Calculated properties

Q: What does DFT (PBE) give for AlGaNAs in Pmm2, orthorhombic (under uniaxial strain of +1.5% in the [100] direction, other dimensions fixed) (remark: doubtful)?
A: The density of states N(E) averaged over approximately EF ± 0.2 eV is 0.142 states/eV per atom.

Q: What does DFT-LDA give for Pb5C3Ge2 in P3m1, trigonal (at 3 GPa)?
A: The density of states N(E) averaged over approximately EF ± 0.2 eV is 0.289 states/eV per atom.

Q: What does r2SCAN meta-GGA give for rutile ZnF2?
A: The calculated minimum direct energy gap is 4.228 eV.
As measured, it has a band gap of 7.0 eV.

Q: What does PBEsol0 give for Cd2SeTe in P3m1, trigonal?
A: The calculated minimum direct energy gap is 1.733 eV.

Q: What does rev-vdW-DF2 give for Ru2AsSi in Fm-3m?
A: The V/N is 14 A^3/atom.

Task: estimate the DFT (PBEsol) result for Ni9PtFeMn in Amm2, orthorhombic (biaxially strained by +2.4% in the (001) plane).
Answer: lattice parameter a 3.611 Å, lattice constant b 5.127 Å, cell length c 14.80 Å, D_calc 10.11 g/cm³, average nearest-neighbor distance 2.431 Å and shortest center-to-vertex distance in the Pt coordination polyhedron 2.505 Å

Q: What does DFT (PBEsol) give for TiS2 in I-42d, tetragonal?
A: The elastic constant C33 is 34.21 GPa, the elastic constant C44 is 11.60 GPa, the νH is 0.232, the polycrystalline longitudinal sound velocity is 3.223 km/s, the transverse acoustic velocity vT in polycrystalline form is 1.905 km/s and the θD from elastic constants is 217.6 K.
Experiment gives TiS2 (P-3m1) a Debye temperature of 234 K (calorimetric, from T^3 term below 7 K, low-temperature heat capacity).

Task: estimate the GFN1-xTB (tight binding) result for InGa2N3 in Cm (-3% uniaxial strain along [010], other dimensions held).
Answer: energy relative to the unstrained structure 6.436 meV per atom and σ (uniaxial, tension positive) -5.027 GPa

Task: estimate the PW91 result for Ga2La in P6/mmm, hexagonal.
Answer: V/N 24 A^3/atom
Experimentally, Ga2La (P6/mmm) has a volume of 23.79 Å³/atom (diffraction).

Task: estimate the SevenNet-0 (machine-learned potential) result for Al2RhTi in I4/mmm, tetragonal (remark: doubtful).
Answer: E_form -0.7 eV per atom

Task: estimate the HSE06 hybrid DFT result for Al2GaBP4 in Pmm2, orthorhombic.
Answer: calculated band gap 1.5 eV

Task: estimate the DFT (PBE) result for dolomite (MgCaC2O6).
Answer: calculated band gap 5.1 eV

Q: What does MACE-MPA-0 (machine-learned potential) give for TaWGe2Si2 in P4mm, tetragonal?
A: The V/N is 15 A^3/atom.

Q: What does PBE+D3(BJ) give for beta-BiI?
A: The shortest interatomic distance involving Bi is 3.039 Å.

Task: estimate the PET-MAD-S 1.6 (machine-learned potential) result for Al5C3As in P63mc, hexagonal.
Answer: E_form -0.2 eV per atom

Q: What does DFT (PBE) give for alpha-Al2O3 in R-3c, rhombohedral?
A: The calculated minimum direct energy gap is 5.757 eV.
As measured, Al2O3 (R-3c) has a band gap of 8.8 eV (α, 300 K).

Task: estimate the MACE-MPA-0 (machine-learned potential) result for Al6Zn3Nb4Si3 in Pmm2, orthorhombic (biaxially strained by +1% in the (010) plane).
Answer: V/N 15 A^3/atom

Q: What does rVV10 give for Sn2VTaS6TeSe in P3m1, trigonal (biaxially strained by +1.6% in the (0001) plane)?
A: The magnetic moment is 0.1 μB/atom.

Task: estimate the GFN1-xTB (tight binding) result for MoSSe in P-6m2, hexagonal ([0001] axis strained uniaxially by -1%) (remark: doubtful: it relaxed to a cell whose proportions differ from the given one's by over 8%; without LO-TO splitting).
Answer: ω_max(Γ) 390 cm⁻¹
Experimentally, MoSSe (Janus 2H-type monolayer, P3m1) has a highest zone-centre phonon of 441 cm⁻¹ (monolayer, 298 K, Raman).

Task: estimate the BLYP result for NiCo3Ge4 in R3, rhombohedral (+1.6% equibiaxial strain in (0001), other strain components zero) (remark: doubtful: the k-mesh, or the interpolation on it, may be too coarse).
Answer: density of states N(E) averaged over approximately EF ± 0.2 eV 0.471 states/eV per atom

Task: estimate the DFT (PBE) result for Al7P6As in Cm, monoclinic (remark: doubtful).
Answer: electron band mass 0.32 m_e

Task: estimate the DFT-LDA result for B2 AlCo (lattice parameters set to CoFe values).
Answer: density of states N(E) averaged over approximately EF ± 0.2 eV 0.379 states/eV per atom, average Fermi velocity 3.476 10⁵ m/s and largest on-site spin moment 0.000 Bohr magnetons

Task: estimate the DFT-LDA result for CuPt3 in Pmmm, orthorhombic ([001] axis strained uniaxially by +2.4%).
Answer: V/N 14 A^3/atom

Q: What does DFT (PBEsol) give for CoFe7 in Immm, orthorhombic (biaxially strained by -0.5% in the (001) plane)?
A: The magnetic moment is 2.2 μB/atom.